Simulation summary

MACE-MPA-0 (machine-learned potential) gives the (100) HfCoNiSi₂ surface (I4̄m2, No. 119) (3.7 Å film) a γ_surf of 2.16 J/m2.
r²SCAN predicts that B substituting for C (site 1 of 4) in Nb2CN (Pm) (25% B) has a lattice parameter a of 6.315 Å, a cell length b of 3.156 Å, a c-axis lattice parameter of 8.968 Å, an average distance from the dopant site to its 6 nearest neighbors of 2.269 Å and a change in average atomic volume of 1.026 %.
GGA-PBE predicts that Y₂TaNbO₈ (P1, No. 1) has an E_mix (ref. YNbO₄ and YTaO₄, both P21) of 0.728 meV/atom.
DFT-LDA gives CoNiAl₂ (P4/mmm, No. 123) a density of electronic states g(E) within roughly 0.2 eV on either side of the Fermi level of 0.641 states/eV per atom, a Fermi-surface average of v_F of 3.599 10⁵ m/s, a spin polarization around the Fermi energy of 5.41 % and a highest spin moment of any atom of 0.231 Bohr magnetons.
GGA-PBE gives a sheet of TaSnS2Se2 (Pm) (1 layer) a density of electronic states g(E) within roughly 0.2 eV on either side of the Fermi level of 0.421 states/eV per atom.
Measurements on Zr2N2S (P63/mmc) find an optical gap of 2.9 eV (film, nanostructure, 99 nm, ellipsometry). GGA-PBE predicts that neutral antisite N on the S sublattice (NS) in beta-Zr₂N₂S (30-atom cell) has a calculated width of the largest electronic gap close to E_F of 0.537 eV and a calculated ε(lowest unoccupied) − ε(highest occupied) of 0.000 eV.
GGA-PBE predicts that SrCaPbSnO₆ (Cm, No. 8) has a formation energy of -1.96 eV per atom.
B3LYP predicts that a neutral Ga interstitial in Cu2ScGaO4 (P-3m1) (32-atom cell) (remark: doubtful) has a M_tot per cell of 0.500 Bohr magnetons and a highest spin moment of any atom of 0.085 Bohr magnetons.
PET-OMat-S (machine-learned potential) predicts that neutral antisite In on the La sublattice (InLa) in Heusler LaCu₂In (32-atom cell, from the pure elements) has a ΔE_f of 1.11 eV.
GGA-PBEsol predicts that a substitutional vanadium impurity at the Ta site in anti-CdI2-type tantalum hemicarbide (1 in 18) has a substitution energy of 0.49 eV.
GGA-PBE predicts that FeTeS (Pmn2₁, No. 31) has a lattice parameter a of 3.664 Å, a cell length b of 4.857 Å, a c-axis lattice parameter of 5.858 Å, a density of 6.865 g cm⁻³, a ⟨d_NN⟩ of 2.367 Å and a shortest nearest-neighbor distance of 2.305 Å.
GGA-PBE predicts that CoAuZn₂ (P4/mmm, No. 123) has a formation energy of -0.08 eV per atom.
PBE+D3(BJ) predicts that InBP₂ (P3m1, No. 156) has a density of electronic states g(E) within roughly 0.2 eV on either side of the Fermi level of 0.104 states/eV per atom.
EAM (force field) gives the (001) FeCoNi surface (P2/m, No. 10) (12.3 Å film) a γ_surf of 1.58 J/m2.
GGA-PBE gives a two-dimensional crystal of Ni₂P₂Se₅S (remark: not the ground state; doubtful) an E_vac − E_F of 5.00 eV.
DFT-LDA predicts that PdAuSn₈ (C222, No. 21) (remark: doubtful: it includes the strain energy of another functional's geometry) has a formation energy of -0.18 eV per atom.
GGA-PBEsol gives the (010) surface of RbK5Cl6 (C2/m) (20.0 Å film) a calculated electronic band gap of 4.42 eV.
As measured, BiI3 (R-3) has an ionisation energy of 6.3 eV (film, ultraviolet photoelectron spectroscopy). r2SCAN+rVV10 predicts that a two-dimensional crystal of rhombohedral bismuth triiodide (R3̄, No. 148) (4 layers) has an E_vac − E_VBM of 6.62 eV.
PET-MAD-S 1.6 (machine-learned potential) gives Na₈Tl₂ClF₇Br₂ (Pm, No. 6) a Voigt–Reuss–Hill shear modulus of 15.33 GPa, a Young's modulus E in the Hill approximation of 38.32 GPa, a highest phonon frequency at q = 0 for the cell used in the calculation of 334.0 cm⁻¹, a Hill-averaged Poisson ratio of 0.250, an isotropic aggregate V_P of 3.286 km/s and an isotropic aggregate V_S of 1.897 km/s.
GGA-PBE gives a substitutional In impurity at the Pb site (InPb) in CaPbTi₂O₆ (P4mm, No. 99) (1 in 4) a M_tot per cell of 1 Bohr magnetons and a highest spin moment of any atom of 0.182 Bohr magnetons.
vdW-DF2 gives the (001) surface of Cr (Im-3m) (7.0 Å film) (remark: doubtful) a density of electronic states g(E) within roughly 0.2 eV on either side of the Fermi level of 0.665 states/eV per atom, a spin polarization around the Fermi energy of 34.84 % and a highest spin moment of any atom of 2.644 Bohr magnetons.
DFT-LDA predicts that the (110) rock-salt cesium fluoride surface (6.3 Å film) has a calculated minimum direct energy gap of 4.151 eV.
GGA-PBEsol gives Al3InSb4 (P-43m) a V/N of 30.5 Å³ per atom.
HSE predicts that Al₅As₄Sb (R3m, No. 160) has a calculated minimum direct energy gap of 1.571 eV.